Simulation summary

K2Te (Fm-3m) was studied in PBEsol+D3(BJ), where its volume equals 41.5 Å³/atom. As measured, it has a volume of 45.15 Å³/atom (diffraction). Within DFT-PBEsol, Mo3Ta (P4/mmm, #123) is found to have a volume of 15.9 Å³/atom. zinc-blende GaP (F-43m) was studied in revTPSS, where its volume equals 20.3 Å³/atom. When it is measured, the volume is 20.24 Å³/atom (diffraction). Within DFT (LDA), α-lithia (under 10 GPa) is found to have a volume of 6.9 Å³/atom. Experimentally, Li2O (Fm-3m) at ambient pressure has a volume of 8.19 Å³/atom (diffraction). Within DFT-PBE, cubic tantalum monocarbide is found to have a volume of 11.2 Å³/atom. Measurements on it find a volume of 11.04 Å³/atom (diffraction). Within PBE+D3(BJ), MgAlSi (P4/nmm) is found to have a volume of 17.3 Å³/atom. Within PET-OMAD-S (machine-learned potential), delafossite copper indium oxide (R-3m, #166) is found to have a volume of 13.7 Å³/atom. In the lab, it shows a volume of 13.60 Å³/atom (diffraction). alpha-elemental tin was studied in DFT-PBEsol, where its volume equals 34.9 Å³/atom. In the lab, Sn (Fd-3m) shows a volume of 34.19 Å³/atom (diffraction). Within DFT-PBEsol, rock-salt lithium bromide (Fm-3m, #225) (under 15 GPa) is found to have a volume of 15.0 Å³/atom. In experiments on LiBr (Fm-3m) at ambient pressure, the volume is 20.81 Å³/atom (diffraction). Within DFT-PBEsol, Cu3Ni (P4/mmm, #123) is found to have a volume of 11.0 Å³/atom. wurtzite magnesium selenide (P63mc, #186) (under biaxial strain of +2% in the (0001) plane) was studied in PET-OMat-S+D3(BJ) (machine-learned potential), where its volume equals 26.3 Å³/atom. IrRu3 (P-6m2, #187) was studied in DFT-PBEsol, where its volume equals 13.5 Å³/atom.